First-principles data

compound  space group  theory  result  measured
ordered Hf$_{0.5}$Zr$_{1.5}$TaN$_{3}$  P$\bar{6}$m2, No. 187  DFT-PBEsol  DOS within ~0.4 eV of E$_{F}$ 0.356 states/eV per atom; VRH shear modulus G 163.9 GPa; VRH Young's modulus 415.0 GPa; C$_{11}$ 542.5 GPa; C$_{12}$ 162.8 GPa; C$_{13}$ 173.8 GPa  -
NiCd  Pnma, No. 62  SevenNet-0 (machine-learned potential)  atomic volume 15.3 Å^3/atom  NiCd (Fd-3m): volume = 15.41 Å³/atom (293 K, diffraction)